Calculated properties

PBE predicts that Al₃Cu (P4/mmm, No. 123) has a bulk modulus of 94 GPa.
MACE-MPA-0 (machine-learned potential) gives iron vanadate (Cmmm, No. 65) a bulk modulus of 165 GPa. When FeVO4 (P2/c) is measured, the bulk modulus is 174 GPa (high-pressure powder XRD).
GFN1-xTB (tight binding) predicts that GaAlAs2 (Pmn21) has a bulk modulus of 62 GPa.
MACE-MPA-0 (machine-learned potential) predicts that BaSrNb2O6 (Fm-3m) has a bulk modulus of 163 GPa.
PBE predicts that Ni (Fm-3m) has a bulk modulus of 201 GPa. Experimentally, it has a bulk modulus of 187.6 GPa (0 K).
SevenNet-l3i5+D3(BJ) (machine-learned potential) gives Pb2AlTaO6 (P4/mmm) a bulk modulus of 179 GPa.
revPBE predicts that wurtzite CdSe (P63mc) has a bulk modulus of 41 GPa. Experimentally, it has a bulk modulus of 55 GPa.
PBE gives KNaLi2Se2 (P4mm) a bulk modulus of 24 GPa.
PBE gives Al2PAs (P-4m2) (on the lattice of Ga2PAs) a bulk modulus of 71 GPa.
PET-OMat-S (machine-learned potential) gives Zn₂Be₂SeSTe₂ (P3m1, No. 156) a bulk modulus of 55 GPa.
PBE+D3(BJ) predicts that MgGeN2 (R3m) has a bulk modulus of 125 GPa.
PET-OMAD-S+D3(BJ) (machine-learned potential) gives AsScSeTe2 (R3m) a bulk modulus of 60 GPa.
PBE predicts that fcc aluminum has a bulk modulus of 82 GPa. Experiment gives Al (Fm-3m) a bulk modulus of 70 GPa.
PET-OMat-S (machine-learned potential) predicts that V₅HfN₆ (P6̄m2, No. 187) has a bulk modulus of 308 GPa.
PET-OMat-S (machine-learned potential) gives Pd (Fm-3m) a bulk modulus of 159 GPa. In experiments on it, the bulk modulus is 189 GPa (fcc).
PET-MAD-S 1.6 (machine-learned potential) gives Al₂Th₃ (P4/mbm, No. 127) a bulk modulus of 56 GPa.
PET-OMat-S (machine-learned potential) predicts that MgCoF4 (Cmmm) has a bulk modulus of 96 GPa.
SevenNet-l3i5 (machine-learned potential) gives Sc2InAlO6 (R3) a bulk modulus of 172 GPa.
Tersoff (force field) gives wurtzite silicon carbide a bulk modulus of 224 GPa. In experiments on SiC (phase not stated), the bulk modulus is 234 GPa.
PET-OMat-S (machine-learned potential) predicts that VIr₂RuO₈ (Cmm2, No. 35) has a bulk modulus of 232 GPa.
PBE predicts that In2AlAs2Sb (P3m1) has a bulk modulus of 47 GPa.
PET-OMat-S (machine-learned potential) gives Ta₃Si₅ (Pmmm, No. 47) a bulk modulus of 165 GPa.
PET-OMAD-S (machine-learned potential) gives VYB₄ (Pmmm, No. 47) a bulk modulus of 193 GPa.
PBE gives barium aluminum tantalate (P4/mmm, No. 123) a bulk modulus of 156 GPa.
PBEsol gives Cu₃KO₂ (R3̄m, No. 166) a bulk modulus of 60 GPa.
PET-MAD-S 1.6 (machine-learned potential) predicts that AlSc₃N₄ (R3̄m, No. 166) has a bulk modulus of 212 GPa.
PET-OMAD-S (machine-learned potential) predicts that Mo₈ZrHf₃ (R3m, No. 160) has a bulk modulus of 181 GPa.
SevenNet-l3i5 (machine-learned potential) gives Zr2TiSiO8 (Cmmm) a bulk modulus of 222 GPa.
PET-OMat-S+D3(BJ) (machine-learned potential) gives Zr₃HfSSe₇ (P3m1, No. 156) a bulk modulus of 41 GPa.
PBEsol gives rock-salt lanthanum bismuthide (on the lattice of LaSb) a bulk modulus of 65 GPa. In the lab, LaBi (rock salt (B1), Fm-3m) shows a bulk modulus of 52 GPa (powder, high-pressure synchrotron XRD).
SevenNet-0 (machine-learned potential) gives CoMnHf (Imma, No. 74) (remark: not the ground state) a bulk modulus of 141 GPa.
PET-OMAD-S (machine-learned potential) gives Ag6ZnAl (P4/mmm) a bulk modulus of 111 GPa.